DFT results

compound	space group	case	method	calculated bandgap energy [eV]	observed
B4C	Cm	-	hybrid DFT (HSE06)	3.80	B4C (icosahedral, R-3m): band gap = 2.0 eV
monoclinic ZnSn2SiO5	P21, monoclinic	-	r2SCAN+rVV10	1.91	-
orthorhombic lithium nickel phosphate	Pnma, orthorhombic	-	hybrid DFT (HSE06)	5.51	optical gap = 5.1 eV (powder, main absorption edge in diffuse reflectance)
cubic Ca2Os2O7	Fd-3m, cubic	-	hybrid DFT (HSE06)	1.70	Ca2Os2O7 (Imma): optical gap = 0.24 eV (roughly, a direct gap, at 20 K, by linear extrapolation of optical conductivity, on a polycrystal)
NaLaTc2O6	Pmc21	-	hybrid DFT (HSE06)	2.62	-
trigonal CoGaTaS5	P3m1, trigonal	-	HSE06+D3	0.00	-
hexagonal ScNi2Al2Si	P-62m, hexagonal	-	DFT (r2SCAN)	0.00	-
rhombohedral AlV(BO3)2	R-3, rhombohedral	-	r2SCAN+U	1.86	-
MgCuZn3	P3m1	-	DFT (r2SCAN)	0.00	-
tetragonal Li2Ni5MnO8	P4122, tetragonal	-	r2SCAN+U	1.21	-
orthorhombic SrAlSbO4	Pnma, orthorhombic	-	DFT (r2SCAN)	3.27	-
orthorhombic Ba2Fe3O6(O2)	I222, orthorhombic	-	hybrid DFT (HSE06)	2.54	-
tetragonal YScAl2O6	I41/a, tetragonal	-	hybrid DFT (HSE06)	6.02	-
SrFeAsO	Imm2	-	DFT (r2SCAN)	0.05	-
WPN3	P-6m2	-	hybrid DFT (HSE06)	1.81	-
Rb3Li(O2)4	I4/mmm	-	DFT (r2SCAN)	0.36	-
orthorhombic CoMoF7	Imma, orthorhombic	-	HSE06+D3	2.42	-
In23C40F37	P1	-	hybrid DFT (HSE06)	0.00	-
HfTc3O8	Cm	-	DFT (r2SCAN)	0.54	-
rhombohedral FeTiN2	R-3m, rhombohedral	no spin	DFT (r2SCAN)	0.00	-
K3NaAg4(NO3)4F4	Pm	-	GW (G₀W₀@r2SCAN)	5.22	-
Cu5BeTe8Cl8	Ibam	-	optB86b-vdW	0.00	-
NiSiB2O6	C2/c	-	r2SCAN+U	3.73	-
orthorhombic Th3OsIrGa2	Imm2, orthorhombic	-	DFT (r2SCAN)	0.00	-
orthorhombic AuF4	Fdd2, orthorhombic	-	r2SCAN+rVV10	0.65	-
orthorhombic ZrNbSi	Pnma, orthorhombic	-	hybrid DFT (HSE06)	0.00	-
rhombohedral manganese carbodiimide	R-3m, rhombohedral	-	hybrid DFT (HSE06)	3.33	band gap = 3.4 eV (powder, 295 K, N K-edge X-ray emission and absorption)
cubic potassium auride	Fm-3m, cubic	-	hybrid DFT (HSE06)	2.57	-
monoclinic Ni2Pd4Cu3	C2/m, monoclinic	-	DFT (r2SCAN)	0.00	-
rhombohedral Sn2W3O8	R3m, rhombohedral	no spin	r2SCAN+rVV10	1.56	-
orthorhombic Na3RhO2	Ibam, orthorhombic	-	hybrid DFT (HSE06)	0.00	-
MgTe	Fm-3m	-	hybrid DFT (HSE06)	1.08	MgTe (F-43m): band gap = 3.5 eV (quoted in the Experimental column of Table 1)